- TiSi2O6 (No. 43): hybrid DFT (HSE06) calculated energy gap 6.3 eV
- Ag6Re2O8TeS (P21): DFT (r2SCAN) calculated energy gap 1.4 eV
- (NO2)7Pd(NO)(PF6)8 (Pm): HSE06+D3 calculated energy gap 2.7 eV
- Li2GaRhTi2O8 (No. 19): hybrid DFT (HSE06) calculated energy gap 3.8 eV
- Rb2NiTe2 (No. 12): hybrid DFT (HSE06) calculated energy gap 1.4 eV
- Zn2NCl (No. 33): hybrid DFT (HSE06) calculated energy gap 3.5 eV [experiment: band gap = 3.21 eV]
- Sr2BiScO6 (P21/c): hybrid DFT (HSE06) calculated energy gap 3.9 eV
- kesterite Ag2ZnGeS4: HSE06 with spin-orbit coupling calculated energy gap 2.1 eV [experiment: Ag2ZnGeS4 (phase not stated): band gap = 2.5 eV (powder)]
- WO2 (No. 14): r²SCAN+U calculated energy gap 0.9 eV
- UCo3Be2 (No. 191): DFT (r2SCAN) calculated energy gap 0.0 eV
- Zn2(NH2)F3 (No. 5): hybrid DFT (HSE06) calculated energy gap 5.3 eV
- Li2ZnSnS4 (I-4): hybrid DFT (HSE06) calculated energy gap 3.3 eV [experiment: Li2ZnSnS4 (phase not stated): band gap = 2.87 eV]